compound	symmetry	case	method	remark	maximum zone-center phonon frequency (no LO-TO splitting) [cm^-1]	experimental value
Sn3Te4	R-3m, no. 166	-	LDA	without LO-TO splitting	164	-
Pb6HgSTe6	R3m	-	GFN1-xTB (tight binding)	without LO-TO splitting	267	-
Cs2SiS3	C2/m	-2.25% uniaxial strain along [010]	r²SCAN	without LO-TO splitting	583	-
PSi	C2/m, no. 12	+3% uniaxial strain along [010]	r2SCAN+D3(BJ)	without LO-TO splitting	550	unstrained PSi (Cmc21): highest zone-centre phonon 554 cm⁻¹ (polarised Raman)
Pb2Rh	I4/mcm, no. 140	-	PET-OMAD-S (machine-learned potential)	without LO-TO splitting	168	-
ordered Sr0.5Ca0.5O	I4_1/amd, no. 141	-	GGA-PBEsol	without LO-TO splitting	348	-
ordered In0.6Al0.4As0.6Sb0.4	R3m, no. 160	-	MACE-MPA-0 (machine-learned potential)	without LO-TO splitting	324	-
CoPtSi	F-43m, no. 216	-	LDA	without LO-TO splitting	398	-